With r2SCAN+rVV10//rev-vdW-DF2, we obtain for the reaction HF* → F* + H* on Ir(211) precovered with 14.6 F per nm² (1.09 nm² cell) (remark: not checked against measurements; an adsorbed state may be short-lived; the layer rearranges into a higher form than its reference, and a lower one may exist; the layer has a lower arrangement that the search missed) a reaction energy (each species adsorbed separately) of 0.79 eV.

Calculations on gaseous P2H4 (name: diphosphane) with ωB97M-V//ωB97X-D3(BJ) (remark: not checked against measurements; the ion is at best metastable) yield an adiabatic electron affinity of -0.35 eV and an anion vertical detachment energy of 0.74 eV.

Calculations on the reaction [C4H7O]* + MoCl5 → Cl* + [C4H7O]MoCl4* at a full inhibitor layer of butanal (bound by butanal → C4H7O* + ½ H2; 5.6 per nm²) on bare TiN(100) (1.78 nm² cell, gas at 10 Pa) with transition-state theory on r2SCAN+rVV10 (remark: not checked against measurements; each molecule is taken to wait as the bound ion; from a constrained structure, not a true saddle; other bonds change too; the adsorbed precursor is ionized, so this holds only at about one per cell; the top may be a constrained point on the way into the layer; with estimated vibrations) yield a log10 of the net rate per site in s⁻¹, ignoring competing reactions (250 °C) of -3.5, a log10 of the net rate per site in s⁻¹, ignoring competing reactions (400 °C) of -2.5 and a log10 of the net rate per site in s⁻¹, ignoring competing reactions (550 °C) of -2.2.

Calculations on the reaction Sb2(g) → Sb2* (adsorption of a growth species) on adsorbate-free Si(001)-(2×1) (2.36 nm² slab cell) with rev-vdW-DF2//r2SCAN+rVV10 (remark: not checked against measurements) yield an adsorption energy (negative if bound) of -4.11 eV.

With r2SCAN meta-GGA, we obtain for Li on Zn's site next to N on O's site in InGaZnO4 (P2/m) (with its cations ordered, in its lowest form at each charge) (remark: not checked against measurements) a relaxation volume (charge +3, Fermi level at the valence band top) of 14.5 Å³ and a relaxation volume (charge +3, Fermi level at the conduction band bottom) of 24.0 Å³.

Calculations on the reaction Ru(C2H5)Cp(CO)2* → Ru(CH3CH)Cp(CO)2* + H* on Ru(0001) precovered with 7.5 H per nm² (simulation cell of 1.59 nm² in the surface plane) with r2SCAN+rVV10//rev-vdW-DF2 (remark: the same calculation in rev-vdW-DF2 missed its lab check on clean surfaces' barriers) yield an activation barrier from the adsorbed reactant of 0.24 eV, an energy of the transition state relative to the gas-phase reactant of -2.84 eV and an energy of the transition state less that on the clean surface, both relative to the gas of 0.22 eV.

With ωB97M-V/C-PCM//B3LYP-D4 with no outer waters and a literature proton hydration energy, we obtain for the aqueous half-reaction [MoO2Cl2(H2O)2] + e⁻ ⇌ [MoOCl2(OH)2(H2O)]⁻ (remark: the same calculation in ωB97M-V/SMD missed its lab check) a standard reduction potential vs SHE of 0.63 V.

Calculations on a Hf atom (bonded to 4 Cl, and to 2 O of the surface) of intact adsorbed HfCl4 on amorphous SiO2 with 4.1 OH per nm² (coverage 0.69 per nm²) with r2SCAN ΔSCF on r2SCAN+rVV10 geometries (remark: its lab check passed, but had no case like this; one small patch, and a learned potential made the glass; the surface is metastable, as it has a lower form; its calibration, in a metal, may not carry over; less sure for a transition metal in a compound) yield a core-level Hf 4f7/2 binding energy (from the vacuum level of the adsorbate-free surface, calibrated to one measured line) of 22.99 eV.

With LDA on rescaled PBEsol geometries, we obtain for the (201) surface of NiAl (Pm-3m) (unreconstructed, vicinal to Al-ended (100), lowest-energy edge termination in PBEsol at midway chemical potentials, whose least coordinated atom is Al with 8 neighbours, with 0.5 fewer Al atoms per period than the crystal and its terraces would have) (remark: not checked against measurements) a work function of 4.5 eV. Measurements on NiAl (CsCl structure (B2), Pm-3m) find a work function of 4.81 eV ((110) face, photoemission low-energy cutoff).

With transition-state theory on rev-vdW-DF2//r2SCAN+rVV10, we obtain for the reaction O-H* + MoF6 → O-MoF5* + HF on OH- and NH-terminated β-Si3N4(0001) (6.0 OH/nm², 6.0 NH/nm²) (1.50 nm² slab cell, gas phase at 10 Pa) (remark: this method missed its lab check on sticking probabilities; includes a surface proton's move; the slab has a lower form) a log10 of the net rate per site in s⁻¹, ignoring competing reactions (150 °C) of -6.9, a log10 of the net rate per site in s⁻¹, ignoring competing reactions (250 °C) of -5.6, a log10 of the net rate per site in s⁻¹, ignoring competing reactions (350 °C) of -4.6 and a log10 of the net rate per site in s⁻¹, ignoring competing reactions (450 °C) of -3.9.

With HSE06 + transition-state theory with a kT/h prefactor, we obtain for a normal Si-O bond near the amorphous SiO2/amorphous InGaZnO4 interface (model 2) (2.1 Å into the amorphous SiO2 from interface 1, total charge 0, reaction: Si-O + H2O → Si-OH + H-O) (remark: one path at one site in one model; may include a change elsewhere in the stack; not checked against measurements) a log10 of the zero-point-corrected forward rate per second (at 125 °C) of -7.1, a log10 of the zero-point-corrected forward rate per second (at 400 °C) of 1.3, a log10 of the zero-point-corrected reverse rate per second (at 125 °C) of -0.2 and a log10 of the zero-point-corrected reverse rate per second (at 400 °C) of 5.4.

With r2SCAN+rVV10//rev-vdW-DF2, we obtain for the reaction W((CH3)3CN)(N(CH3)2)2* → W((CH3)3CN)(N(CH3)2)* + N(CH3)2* on W(110) (remark: the same calculation in rev-vdW-DF2 missed its lab check) an activation barrier from the adsorbed reactant of 1.09 eV.

Calculations on MoOCl4(a) → MoCl4(a) + O(a) on the Mo(321) surface with a preadsorbed oxygen density of 10.8 atoms/nm² (simulation cell of 1.11 nm² in the surface plane) with RPBE//rev-vdW-DF2 (remark: the layer rearranges into a higher form than its reference, and a lower one may exist; it may split as it lands; the barrier may be far too high, as the top wasn't joined to the reactant; no saddle, as the path falls straight to the products) yield an energy of the proposed path's top above the adsorbed reactant of 0.54 eV.

With HSE06-D3(BJ)//r2SCAN+rVV10, we obtain for tetrakis(dimethylamido)hafnium adsorbed on a full inhibitor layer of acetic acid (bound by AcOH + OH* → C2H3O2* + H2O; 3.4 per nm²) on model native oxide of W: a-WO3, 4.1 OH nm⁻² (lateral cell area: 1.46 nm²) (remark: not checked against measurements; its electronic state is in doubt; may be too low, as electrons probably enter the slab's coarsely sampled conduction band; one patch of a glass that a learned potential made) a molecular adsorption energy (negative if bound) of -1.32 eV.

With r2SCAN+rVV10, we obtain for H/Cu(100) with 7.9 H atoms nm⁻² adsorbed on the originally clean surface (lateral cell area of 1.01 nm²) (remark: a rebuilt layer, which a real surface needn't reach) a number of broken back bonds in the cell of 8.

Calculations on nitrogen substituting for oxygen in amorphous indium gallium zinc oxide (In:Ga:Zn = 2:1:3) (charge +1, as N bonded to an O, with O bonded to Zn at 1.96 Å, Ga at 2.08 Å, and N bonded to In at 2.10 Å, In at 2.23 Å, In at 2.29 Å) with r2SCAN meta-GGA (remark: a learned potential made the glass) yield a O-N bond length of 1.523 Å, a highest harmonic wavenumber of the defect's atoms, with the host held of 775 cm-1, a Bader charge of that O of -0.89 e and a Bader charge of that N of -0.88 e.

With LAK ΔSCF on r2SCAN geometries, we obtain for an In atom (neighbours O at 2.05, 2.09, 2.14, 2.18 and 2.32 Å; nearest metal Zn at 2.99 Å; 2.54 Å from the defect) at an O vacancy (charge +2; the missing O was bonded to 3 In and 1 Zn; nearest metals Zn at 2.1 Å, In at 2.2 Å, In at 2.5 Å, In at 2.7 Å and Zn at 3.4 Å) in In-Zn-O in the amorphous phase (In:Zn at. ratio 1:1) (remark: not checked against measurements; a learned potential made the glass; without the cell's charged background, about 0.2 eV higher per unit of positive charge) a core-level In 3d binding-energy shift (relative to its element's mean in the defect-free film) of 0.35 eV.

With transition-state theory on HSE06-D3(BJ)//r2SCAN+rVV10, we obtain for the reaction [C4H10Si]H* + MoCl5 → [C4H10Si]MoCl4* + HCl at a full inhibitor layer of butylsilane (bound by SiH3(nBu) + H* → SiC4H11* + H2; 2.7 per nm²), less one molecule per cell, on OH-terminated amorphous Al2O3 (7.2 OH nm⁻²) (1.11 nm² slab cell, gas phase at 10 Pa) (remark: not checked against measurements; one patch of a glass that a learned potential made; the slab has a lower form; with estimated vibrations) a log10 of the rate constant of the reaction from the adsorbed state in s⁻¹ (400 °C) of 6.2.

With PBE0-D3(BJ)/SMD//B3LYP-D4 with no outer waters, we obtain for the reaction [Hf(OH)4(H2O)2] + HF ⇌ [HfF(OH)3(H2O)2] + H2O in aqueous solution (remark: not checked against measurements, and ωB97M-V/SMD's mean absolute error on binding constants is 8.1 log units) a log10 of the equilibrium constant at 25 °C of 12.1.

With transition-state theory on HSE06-D3(BJ)//r2SCAN+rVV10, we obtain for the reaction tBuCOOH → O2CtBu* + H* (by O-H scission; tBuCOOH = pivalic acid) on OH-terminated amorphous HfO2 (6.7 OH nm⁻²) (1.19 nm² slab cell, gas phase at 10 Pa) (remark: r2SCAN+rVV10 missed its lab check on sticking probabilities; a lower path may exist; an unconfirmed saddle; one patch of a glass that a learned potential made; other bonds change too; the product can fall back, so it assumes a further step that takes 1 s; with estimated vibrations) a log10 of the net rate per site in s⁻¹, ignoring competing reactions (150 °C) of 0.9, a log10 of the net rate per site in s⁻¹, ignoring competing reactions (250 °C) of 0.6, a log10 of the net rate per site in s⁻¹, ignoring competing reactions (350 °C) of -0.8 and a log10 of the net rate per site in s⁻¹, ignoring competing reactions (450 °C) of -2.6.

With r2SCAN+rVV10, we obtain for one Ag atom on free-standing monolayer 1H-WSe2 with two neighbouring Se vacancies in the upper face (where it lands from above, in a periodic sheet of 79 atoms) a highest filled level relative to the vacuum (on the atom's side) of -4.46 eV and a lowest empty level relative to the vacuum (on the atom's side) of -4.08 eV.

Calculations on an O atom (bonded to 1 In, 1 Ga and 1 Zn; 3.30 Å from the defect) at an O vacancy holding one H (charge -1; as H on metal; the missing O was bonded to 2 In and 2 Zn; nearest metals Zn at 2.0 Å, In at 2.3 Å, In at 2.4 Å, Ga at 2.5 Å and Zn at 2.6 Å) in amorphous In-Ga-Zn oxide (In:Ga:Zn = 3:1:1) with r2SCAN meta-GGA (remark: not checked against measurements; a learned potential made the glass; it may ionize in a larger cell; metals trap two of the electrons, and in HSE06 such forms are almost never as stable as charge +1; without the cell's charged background, about 0.2 eV higher per unit of positive charge; with the core hole its sign may differ) yield an initial-state O 1s binding-energy shift (relative to its element's mean in the defect-free film) of -0.10 eV and an initial-state O 1s binding-energy shift (relative to the same atom without the defect) of -0.24 eV.

With PBEsol on rescaled r2SCAN geometries, we obtain for cleavage on the (112) plane of WSi2 (I4/mmm) (C11b structure, cut between atomic planes 0.67 Å apart, with Si outermost on both sides) (remark: not checked against measurements) a relaxed work of separation (both faces together, in the 1×1 cell) of 5.53 J/m², a rigid work of separation (both faces together, unrelaxed) of 6.24 J/m² and a peak traction (in rigid separation, estimated at r2SCAN's peak opening) of 46.3 GPa.

Calculations on an isolated pair of neutral C and Y atoms (lowest electronic state found, relative to the separate atoms) with scalar-relativistic PBE0 (remark: not checked against measurements) yield an interaction energy (1.5 Å apart) of -0.817 eV and an interaction energy (1.6 Å apart) of -2.233 eV.